DFT results

At the band alignment in G0W0 (on r²SCAN's bands) level, a rhombohedral Ge₅O₂₅As₆(112̄0) slab (space group R3̄) (remark: about 0.5 eV less on a face of like energy) shows a G0W0 ionization potential of 12.11 eV and a G0W0 electron affinity of the most stable surface of 6.00 eV.
At the DFT (r2SCAN) level, SrCaB10C4N4H6 (space group Cm) shows a cell volume per atom of 9 A^3/atom.
According to DFT (r2SCAN), tetragonal Ir₄Ho₃Sr₂Ge₁₀ (space group P4/mbm) has a formation energy per atom of -0.8 eV atom⁻¹.
According to DFT (r2SCAN), orthorhombic Sc₃CuO₆ (space group Ibca) has a ρ_calc of 4.26 g/cc, an E_compound − E_competing phases of 101 meV atom⁻¹ and an atomization energy per atom of 6.25 eV atom⁻¹.
According to DFT (r2SCAN), cubic AlCoFeB (space group F4̄3m) has a shear modulus of elasticity of 99 GPa and a Young's modulus of 262 GPa.
According to DFT (r2SCAN), orthorhombic Mn₈Si (space group Fmm2) has a shear modulus of elasticity of 58 GPa and a Young's modulus of 141 GPa.
At the the study of adsorption in HSE06+D4 (starting from r²SCAN's structures) level, a rhombohedral AlZnSbTe(112̄0) slab (space group R3m) (slab: large) shows an energy of adsorption of CO from the D4-corrected HSE06 hybrid functional of -0.67 eV.
At the r²SCAN+rVV10 level, monoclinic CoS₂C₂N₂ (space group C2/m) shows a ρ_calc of 2.77 g/cc, an E_compound − E_competing phases of 360 meV atom⁻¹ and an atomization energy per atom of 5.03 eV atom⁻¹. As measured, it has a density of 1.955 g/cm³.
At the DFT (r2SCAN) level, spinel Cr₂ZnS₄ shows a cell volume per atom of 18 A^3/atom. Measurements on it find a volume of 17.78 Å³/atom (diffraction).
At the DFT (r2SCAN) level, tetragonal Ir₃Os₇La₁₀Si₁₀ (space group P4̄m2) shows a cell volume per atom of 22 A^3/atom.
According to r²SCAN+U+rVV10, MnSe2O7 (space group C2/c) has a cell volume per atom of 15 A^3/atom.
At the DFT (PBEsol) level, orthorhombic NiCa₂Si₃ (space group Fddd) shows a ρ_calc of 3.19 g/cc, an E_compound − E_competing phases of 35 meV atom⁻¹ and a DOS at the Fermi level of 0.44 per eV per atom.
At the DFT (r2SCAN) level, trigonal Cr₆InTe₈ (space group P3̄m1) shows a cell volume per atom of 26 A^3/atom.
According to DFT (PBEsol), Ta15C13 (space group Immm) has a total magnetic moment per atom of 0.0 μB per atom.
At the DFT (r2SCAN) level, triclinic TcAl₇MgAg₇F₃₂ (space group P1) shows a ρ_calc of 4.70 g/cc, an E_compound − E_competing phases of 76 meV atom⁻¹ and an atomization energy per atom of 4.63 eV atom⁻¹.
At the DFT (r2SCAN) level, L21 AlZrCo₂ shows a formation energy per atom of -0.5 eV atom⁻¹.
According to DFT (r2SCAN), monoclinic SnYF₇ (space group P2₁) (remark: or more) has a maximum eigenvalue of the hole effective-mass tensor of 50 m_e.
According to DFT (r2SCAN), a neutral vacant O site (VO) in trigonal Mo₂SnO₈ (space group P3̄m1) has a change in total cell magnetization due to one vacancy of 0.00 μ_B.
According to learned potential, on a structure that it relaxed and DFT didn't, a cubic Al₂IrMg(111) slab (space group Fm3̄m) has a ML-potential ΔE_ads(CO) on the ML-relaxed, not DFT-relaxed, structure of -0.53 eV.
At the DFT (r2SCAN) level, the (350) surface of Gd3SiON3H2 (space group Cmc21) shows a surface energy of 1.1 J m-2.
At the r²SCAN+rVV10 level, orthorhombic In₃NaSe₃ (space group Pnnm) shows a cell volume per atom of 27 A^3/atom.
According to PBE0, rhombohedral ordered LaGa₀.₅Al₀.₅O₃ (space group R3̄) has a formation energy per atom of -3.1 eV atom⁻¹.
At the DFT (r2SCAN) level, orthorhombic ZrCrO₅ (space group Pnma) shows a total magnetic moment per atom of 0.0 μB per atom.
At the r²SCAN+rVV10 level, rhombohedral In₁₇N₁₂ (space group R3m) shows an area-weighted mean surface energy from the Wulff construction of 0.80 J m-2, a surface area fraction of the dominant form on the equilibrium crystal shape of 59 %, a flatness of the Wulff polyhedron of 2.7, an equilibrium crystal shape (ECS) elongation of 1 and a formation energy ΔEf for a 5 nm crystallite of 0.041 eV atom⁻¹.
At the DFT (r2SCAN) level, rhombohedral AlLaO₃ (space group R3̄c) shows a self-trapping energy of the hole polaron of 0.35 eV and a STH level depth of 1.15 eV.
At the hybrid DFT (HSE06) level, O3-CoNaO₂ shows a formation energy per atom of -1.5 eV atom⁻¹.
At the DFT (r2SCAN) level, the (0001) surface of Sr5V3O12I (space group P63/m) (remark: perhaps lowered by a distortion) shows a surface energy of 0.6 J m-2.
At the DFT (r2SCAN) level, monoclinic Pd₃NaAsP₅ (space group Cc) shows a calculated bandgap of 0.8 eV.
At the r²SCAN+rVV10 level, hexagonal W₃TaCsTe₂S₆ (space group P6₃/mmc) shows a ρ_calc of 6.53 g/cc, an E_compound − E_competing phases of 10 meV atom⁻¹ and an atomization energy per atom of 5.34 eV atom⁻¹.
At the DFT (r2SCAN) level, a triclinic Ga₅Hg₄KSe₆S₆(101) slab (space group P1) shows a surface energy of 0.3 J m-2.
At the DFT (r2SCAN) level, a triclinic MoAl₇Ag₈F₃₂(221̄) slab (space group P1̄) shows a surface energy of 0.5 J m-2.
At the hybrid DFT (HSE06) level, cubic In₄SiTe₄ (space group Pa3̄) shows a calculated bandgap of 1.4 eV.